DFT results

MgZnO2 (space group P3m1, trigonal), biaxially strained by -3% in the (10-10) plane; DFT (r2SCAN); low-frequency dielectric constant 15
GaAlN2 (space group Cm, monoclinic); DFT-PBE; mh* (harmonic average over directions) 0.569 m₀
orthorhombic GeS; rev-vdW-DF2; unit-cell parameter a 10.60 angstrom; cell length b 3.685 angstrom; lattice constant c 4.282 angstrom; ρ 4.156 g/cm3; average nearest-neighbour interatomic distance 2.458 angstrom; shortest interatomic distance involving Ge 2.458 angstrom [experiment: a = 10.44, b = 3.65, c = 4.3 Å (diffraction, on the paper's own axes), density = 4.24 g/cm³ (orthorhombic)]
Al4TeSe2S (space group P31m, trigonal); PBE+D3(BJ); electron band mass 0.47 m₀
MnCoPtNi (space group Pmmm, orthorhombic); DFT (LDA); DOS at EF 1.066 states/eV per atom; average electron speed at the Fermi level 2.773 10⁵ m/s; spin polarization around the Fermi energy 40.44 %; largest atomic spin magnetic moment 2.595 Bohr magnetons
β-tin Si (space group I4_1/amd, tetragonal); DFT-PBE; volume per atom 15 Å³ per atom [experiment: Si (Fd-3m): volume = 20.02 Å³/atom (300 K, diffraction)]
hexagonal ReB2 (space group P63/mmc); SCAN (remark: doubtful: it includes the strain energy of another functional's geometry); ΔEf -0.4 eV atom⁻¹
Ga2PAs (space group R3m, rhombohedral), at the lattice parameters of In2PAs; PBE0; computed energy band gap 0.4 eV [experiment: unstrained GaP0.5As0.5 (alloy, F-43m): band gap = 2.05 eV]
MgSnSeTe (space group P4/mmm, tetragonal), +1.5% uniaxial deformation along [110]; DFT (LDA); computed energy band gap 0.0 eV
GeSe, two-dimensional (2D) nanosheet; AM05; CBM depth below vacuum 3.3 eV
Fe2S3 (space group R-3c), +1.6% biaxial strain in the (0001) plane; DFT-PBE (remark: doubtful); N(E) within ~0.2 eV of EF 0.347 states/eV per atom; energy difference ΔE with respect to the unstrained lattice 5.645 meV atom⁻¹
TiCuAl4 (space group Amm2, orthorhombic), biaxially strained by +0.5% in the (001) plane; DFT-PBE; volume per atom 15 Å³ per atom
GaTaO4 (space group I4_1/amd, tetragonal); DFT (r2SCAN) (remark: doubtful); mh* (harmonic average over directions) 0.956 m₀
Fe7Co (space group Im-3m, cubic); WC; N(E) within ~0.2 eV of EF 0.798 states/eV per atom; spin polarization around the Fermi energy 28.93 %; largest atomic spin magnetic moment 2.459 Bohr magnetons
In2GaAl3N6 (space group Cm, monoclinic), strained +4.5% in shear between [100] and [010]; DFT-PBE; computed direct gap Eg,dir 1.645 eV
GaAsP2, sheet; HSE06@PBE (remark: doubtful); VBM depth below vacuum 6.0 eV
YAlSe3 (space group Imma, orthorhombic); DFT-PBEsol; volume per atom 23 Å³ per atom
SiC (space group Pmm2, orthorhombic); DFT-PBE; ρ 3.099 g/cm3; average nearest-neighbour interatomic distance 1.842 angstrom; unit-cell parameter a 2.993 angstrom; cell length b 3.109 angstrom; lattice constant c 9.233 angstrom; mean C-site bond distance (CN = 4) 1.850 angstrom [experiment: SiC (hexagonal, P63mc): density = 3.2 g/cm³ (300 K)]
Ti3IrSi4 (space group Pm, monoclinic), -0.75% uniaxial deformation along [100]; DFT (r2SCAN); unit-cell parameter a 4.874 angstrom; cell length b 3.765 angstrom; lattice constant c 6.234 angstrom; ρ 6.507 g/cm3; average nearest-neighbour interatomic distance 2.468 angstrom; shortest center-to-vertex distance in the Si coordination polyhedron 2.408 angstrom
In3AlPAs3 (space group R3m), +1.5% biaxial strain in the (0001) plane, other dimensions held; DFT (LDA); energy difference ΔE with respect to the unstrained lattice 5.417 meV atom⁻¹; avg. in-plane stress (+ = tension) 2.231 GPa
GeS2 (space group P4_2/nmc, tetragonal), biaxially strained by -3% in the (001) plane; PBE+D3(BJ) (remark: without LO-TO splitting); highest Γ-point phonon frequency 471 1/cm
Mn2FeNi (space group P4mm), +3% uniaxial strain along [100]; DFT-PBEsol (remark: doubtful); volume per atom 11 Å³ per atom
corundum-type In2O3 (space group R-3c), +4.5% shear strain between [1-100] and [0001]; HSE06@PBE; computed energy band gap 2.6 eV [experiment: unstrained In2O3 (corundum (α), R-3c): optical gap = 3.7 eV]
Pb3Hg2Te5 (space group C2/m, monoclinic), biaxially strained by -1.2% in the (100) plane; MACE-MPA-0 (machine-learned potential); volume per atom 33 Å³ per atom
CaSrHf2O6 (space group P4/mmm); WC (remark: doubtful: it includes the strain energy of another functional's geometry); ΔEf -3.6 eV atom⁻¹
CoNiGeSi (space group P2_1/m, monoclinic), biaxially strained by -2% in the (010) plane; DFT-PBEsol; longest Ni–neighbour distance in the first coordination sphere 2.694 angstrom; strain perpendicular to the (010) plane 3.582 %
WMoSe4, sheet; DFT-PBE; VBM depth below vacuum 5.2 eV
Re2SeS3, two-dimensional (2D) nanosheet; DFT-PBEsol; ΔEf -0.4 eV atom⁻¹
In2GaAlO6 (space group P-6m2); SevenNet-0+D3(BJ) (machine-learned potential); C44 87.95 GPa; isotropic Poisson ratio (VRH) 0.327; polycrystalline longitudinal elastic wave velocity vl 6.709 km/s; aggregate shear-wave velocity VS 3.399 km/s; Debye temperature (elastic) 503.7 K
rutile NbO2 (space group P42/mnm); DFT-PBEsol; unit-cell parameter a 4.923 angstrom; lattice constant c 2.887 angstrom; ρ 5.929 g/cm3; average nearest-neighbour interatomic distance 2.013 angstrom [experiment: a = 4.84 Å (rutile), density = 5.9 g/cm³ (rutile type)]
CrCoAs (space group P4/nmm), +3% biaxial strain in the (001) plane; DFT-PBEsol; magnetization M 0.7 μ_B/atom
S (space group P3_121, trigonal); PBEsol0; computed direct gap Eg,dir 4.379 eV